DFT results

DFT-r2SCAN run on Rb3NaIrO4 (C2/c) finished: volume per atom = 20.8 A^3/atom
DFT-r2SCAN run on Al3 C3 Mo2 V4 (C2/c, #15) finished: volume per atom = 12.3 A^3/atom
DFT-r2SCAN run on Ir1 Rh9 Ti2 (P4/mmm, #123) finished: volume per atom = 13.9 A^3/atom
DFT-r2SCAN run on Cu4 Pt1 Zn3 (Pmma, #51) finished: volume per atom = 12.7 A^3/atom
DFT-r2SCAN run on Al2 Ti5 Zn1 (I4/mmm, #139) finished: volume per atom = 16.1 A^3/atom
r2SCAN+rVV10 run on C12H12ClCuN4O4S4 (P-1, #2) finished: volume per atom = 11.7 A^3/atom
r2SCAN+rVV10 run on S2 Sn3 Te1 (Immm, #71) finished: volume per atom = 26.6 A^3/atom
DFT-r2SCAN run on Ca4AgZn3 (R-3m) finished: volume per atom = 24.5 A^3/atom
DFT-r2SCAN run on La1 Mg14 Y1 (P-6m2, #187) finished: volume per atom = 24.9 A^3/atom
r2SCAN+rVV10 run on Ge1 I2 Pr2 (P-3m1, #164) finished: volume per atom = 36.1 A^3/atom
r2SCAN+rVV10 run on C4H9Cl2N3Pt (C2/c, #15) finished: volume per atom = 10.9 A^3/atom [experiment: volume 11.33 Å³/atom (120 K, diffraction)]
DFT-r2SCAN run on Au6 Ni1 Zn5 (Immm, #71) finished: volume per atom = 15.3 A^3/atom
DFT-r2SCAN run on TaRhIrAl (I-4m2) finished: volume per atom = 14.8 A^3/atom
r2SCAN+U run on Cu2 F2 O1 (Ibam, #72) finished: volume per atom = 11.2 A^3/atom
r2SCAN+rVV10 run on Ag2 Cl6 K1 Li1 (P1, #1) finished: volume per atom = 24.4 A^3/atom
DFT-r2SCAN run on Ba1 Sn2 (P6_3/mmc, #194) finished: volume per atom = 36.1 A^3/atom [experiment: Ba1 Sn2 (P-3m1): volume 34.65 Å³/atom (293 K, diffraction)]
r2SCAN+rVV10 run on C11H16N2O6Zn (P1, #1) finished: volume per atom = 8.6 A^3/atom [experiment: volume 9.00 Å³/atom (296 K, diffraction)]
DFT-r2SCAN run on Na2MoTe4O12 (C2/c) finished: volume per atom = 14.5 A^3/atom
DFT-r2SCAN run on Ni2 Sb1 Sc6 (Immm, #71) finished: volume per atom = 20.6 A^3/atom
DFT-r2SCAN run on Ga2 Pd2 Sr3 (Pbcm, #57) finished: volume per atom = 25.7 A^3/atom
DFT-r2SCAN run on TaNb2Ru (F-43m) finished: volume per atom = 16.6 A^3/atom
DFT-r2SCAN run on Ge1 Rh2 V1 (Cmcm, #63) finished: volume per atom = 14.0 A^3/atom
DFT-r2SCAN run on SrCa2Zn2 (P4/mbm) finished: volume per atom = 30.5 A^3/atom
DFT-r2SCAN run on Fe8 In1 Nb3 (P3m1, #156) finished: volume per atom = 13.8 A^3/atom